DFT results

Calculations on W₂NdPrN₆ in Pc with r²SCANh yield a volume of 12.7 Å³ per atom.

Calculations on trifluorosulfonium tetrafluoroborate in Pnma with r2SCAN meta-GGA yield a volume of 13.3 Å³ per atom. As measured, (SF3)(BF4) (Pnma) has a volume of 13.77 Å³/atom (diffraction).

With r2SCAN meta-GGA, we obtain for Sc₄Ca₆Li₂O₁₁ in P-3m1 a volume of 13.0 Å³ per atom.

Calculations on HgMgNa₄F₈ in F-43m with r2SCAN meta-GGA yield a volume of 13.9 Å³ per atom.

Calculations on GaMoTa₉Mg in P3c1 with r2SCAN meta-GGA yield a volume of 17.6 Å³ per atom.

With r2SCAN meta-GGA, we obtain for Mo₃TiSr₄O₁₂ in P4/mmm a volume of 12.5 Å³ per atom.

Calculations on AlTbB₄ in P6/mmm with r2SCAN meta-GGA yield a volume of 10.1 Å³ per atom.

With DFT (PBEsol), we obtain for Be₄CuCo in F-43m a volume of 8.4 Å³ per atom.

Calculations on SiB₂ in P6/mmm with r2SCAN meta-GGA yield a volume of 8.9 Å³ per atom.

With r2SCAN meta-GGA, we obtain for Al₅Ga₅OsRu₄ in I4 a volume of 13.8 Å³ per atom.

Calculations on Ga₄Rb₄Ge₁₉ in P-43n with r2SCAN meta-GGA yield a volume of 23.4 Å³ per atom.

With r2SCAN meta-GGA, we obtain for Mo₅SnO₈ in P2₁/c a volume of 11.7 Å³ per atom.